When ordered SnCdSe0.5Te1.5 (#65) is calculated with DFT-PBEsol, the calculated bandgap is 0.0 eV. We ran DFT-r2SCAN on Al6C3N2 (#166) (+0.5% strain applied along the [1-100] axis) and found that its cell volume per atom is 11 Å^3/atom. Measurements on unstrained Al6C3N2 (R-3m) find a volume of 11.08 Å³/atom (diffraction). We ran HSE06+D3(BJ) on C5H13N3O3 (#2) (+2% biaxial strain in (001), no Poisson relaxation) (remark: doubtful: a control may not isolate what it is meant to, or may not be quite as described) and found that its CBM effective mass is 6.16 m0. When FeCoPt (P63/mmc) is calculated with DFT (LDA), the total magnetic moment per atom is 1.6 μB per atom. When CoNi3Au2Sn8 (#6) is calculated with PET-OMat-S (machine-learned potential), the E_f is -0.2 eV per atom. We ran PET-OMat-S (machine-learned potential) on Ga5NAs3Bi (#160) (remark: without LO-TO splitting) and found that its highest-frequency Γ mode without LO–TO splitting is 539 1/cm. We ran rVV10 on Cr2CdC (#8) (magnetic moments in a 120° spiral) and found that its calculated bandgap is 0.0 eV. When Ru3Pt2Ni (#156) is calculated with OFR2 (remark: doubtful: it includes the strain energy of another functional's geometry), the E_f is 0.1 eV per atom. When Ti4Ru5Al (#123) (-2.4% strain applied along the [100] axis) is calculated with SevenNet-l3i5 (machine-learned potential), the cell volume per atom is 14 Å^3/atom. We ran r²SCAN+SOC on ordered YCuSe0.75S0.25Te (#6) (remark: doubtful) and found that its CBM effective mass is 0.69 m0. When ordered CdBe2Se1.5Te1.5 (#156) is calculated with DFT-PBEsol, the CBM effective mass is 0.16 m0. We ran DFT-r2SCAN on Ga4TiO8 (#12) and found that its length of lattice vector a is 12.26 Å, its b lattice parameter is 3.032 Å, its lattice parameter c is 9.518 Å, its volumetric mass density is 5.167 g/cm³, its mean nearest-neighbour distance is 1.878 Å and its β (conventional cell) is 124.3 °.